Calculated properties

Q: What does r2SCAN+U give for rhombohedral Bi2MnO6Sn (R3)?
A: The ∂Eg/∂p is -38.0 meV/GPa, the calculated dE_g/d ln V is 3.16 eV, the calculated rate of change of the minimum vertical gap with the natural logarithm of volume is 3.19 eV, the relative change in magnetic moment per unit volumetric strain, (dM/M)/(dV/V) is 0.04 and the incompressibility K is 83.3 GPa.

Task: estimate the r2SCAN+rVV10 result for Sn3O2F2 (Pnma).
Answer: ∂Eg/∂p -256 meV/GPa, calculated dE_g/d ln V 3.86 eV, calculated rate of change of the minimum vertical gap with the natural logarithm of volume 3.27 eV and incompressibility K 15.1 GPa

Q: What does r²SCAN give for Ag2As3 (C2/m)?
A: The ∂Eg/∂p is -24.6 meV/GPa, the calculated dE_g/d ln V is 1.44 eV, the calculated rate of change of the minimum vertical gap with the natural logarithm of volume is 2.78 eV and the incompressibility K is 58.7 GPa.

Q: What does r2SCAN+rVV10 give for rhombohedral Sb2SnTe4 (R-3m)?
A: The ∂Eg/∂p is -151 meV/GPa, the calculated dE_g/d ln V is 4.84 eV, the calculated rate of change of the minimum vertical gap with the natural logarithm of volume is 4.55 eV and the incompressibility K is 32.0 GPa.
As measured, Sb2SnTe4 (R-3m) has a bulk modulus of 31.6 GPa (300 K, high-pressure powder XRD).